DFT results

Formula; Space group; Case; Theory; Result; measured
TaMoC2; R-3m; -; LDA; "density 12.08 g/cm³; mean distance to the nearest neighbour 2.177 Å; lattice constant a 3.086 Å; lattice constant c 15.04 Å; mean distance from the Mo site to its 6 nearest neighbours 2.175 Å"; -
SnAgAu; R3m; -; r2SCAN; "density 11.34 g/cm³; mean distance to the nearest neighbour 2.849 Å; lattice constant a 3.291 Å; lattice constant c 19.84 Å; mean distance from the Sn site to its 12 nearest neighbours 3.120 Å"; -
ordered Al0.75In0.25N; Pm-3m; [110] axis strained uniaxially by -1%; LDA; "density 5.582 g/cm³; mean distance to the nearest neighbour 2.101 Å; shortest distance from In to its first shell of neighbours 2.101 Å; longest distance from In to its first shell of neighbours 2.121 Å; mean transverse strain 0.202 %"; -
zinc-blende InP; F-43m; +0.5% biaxial strain in the (001) plane; PBE; "density 4.550 g/cm³; mean distance to the nearest neighbour 2.585 Å; shortest distance from P to its first shell of neighbours 2.585 Å; longest distance from P to its first shell of neighbours 2.585 Å; strain normal to the (001) plane -0.528 %"; unstrained InP (zincblende, F-43m): density 4.8 g/cm³
Co4WNb; F-43m; [001] axis strained uniaxially by +3%; PBEsol; "density 11.79 g/cm³; mean distance to the nearest neighbour 2.436 Å; shortest distance from Co to its first shell of neighbours 2.297 Å; longest distance from Co to its first shell of neighbours 2.357 Å; mean transverse strain -0.968 %"; -
aluminium sulfide; Cc; -; PBEsol; "density 2.348 g/cm³; mean distance to the nearest neighbour 2.226 Å; lattice constant a 11.16 Å; lattice constant b 6.406 Å; lattice constant c 6.976 Å; β of the conventional cell 121.6 °"; Al2S3 (wurtzite, P63mc): density 2.55 g/cm³
Cs6OCl4; R-3c; -; PBEsol; "density 3.872 g/cm³; mean distance to the nearest neighbour 3.050 Å; lattice constant a 13.11 Å; lattice constant c 16.51 Å; mean distance from the Cl site to its first shell of neighbours 3.548 Å"; a = 13.247, c = 16.58 Å (diffraction)
PdPtSc2; Fm-3m; -; PBE; "density 8.981 g/cm³; mean distance to the nearest neighbour 2.864 Å; lattice constant a 6.615 Å; mean distance from the Pd site to its 8 nearest neighbours 2.864 Å"; -
Bi2IrMnO6; P4mm; -; PBE; "density 9.525 g/cm³; mean distance to the nearest neighbour 2.087 Å; lattice constant a 3.914 Å; lattice constant c 8.661 Å; mean distance from the Mn site to its 6 nearest neighbours 2.074 Å"; -
Au2Ag3Zr3; Pmm2; -; PBEsol; "density 11.14 g/cm³; mean distance to the nearest neighbour 2.876 Å; lattice constant a 4.820 Å; lattice constant b 5.798 Å; lattice constant c 5.286 Å; mean distance from the Au site to its 12 nearest neighbours 2.959 Å"; -
antiperovskite AlTi3N; -; (001) biaxial strain, ε = +1.5%; PBEsol; "density 4.416 g/cm³; mean distance to the nearest neighbour 2.214 Å; shortest distance from N to its first shell of neighbours 2.013 Å; longest distance from N to its first shell of neighbours 2.076 Å; strain normal to the (001) plane -1.622 %"; -
rock-salt lanthanum monosulfide; Fm-3m; (001) biaxial strain, ε = +1%; PBE; "density 5.495 g/cm³; mean distance to the nearest neighbour 2.932 Å; shortest distance from La to its first shell of neighbours 2.932 Å; longest distance from La to its first shell of neighbours 2.968 Å; strain normal to the (001) plane -0.235 %"; unstrained LaS (Fm-3m): density 5.75 g/cm³ (293 K)
PbCdO2; P4mm; -; rev-vdW-DF2; "density 8.182 g/cm³; mean distance to the nearest neighbour 2.266 Å; lattice constant a 4.263 Å; mean distance from the Pb site to its 4 nearest neighbours 2.407 Å"; -
VWP2I2; P-6m2; -; rev-vdW-DF2; "density 6.962 g/cm³; mean distance to the nearest neighbour 2.590 Å; lattice constant a 3.491 Å; lattice constant c 12.44 Å; mean distance from the V site to its 6 nearest neighbours 2.335 Å"; -
iron(II) selenide; P63/mmc; AFM, alternating (10-10) planes; PBEsol; "density 7.426 g/cm³; mean distance to the nearest neighbour 2.475 Å"; FeSe (hexagonal, P63/mmc): density 6.7 g/cm³ (298 K)
Hf3WO8; C2/m; -; r2SCAN; "density 9.636 g/cm³; mean distance to the nearest neighbour 2.041 Å; lattice constant a 9.640 Å; lattice constant b 6.337 Å; lattice constant c 4.780 Å; β of the conventional cell 90.73 °"; -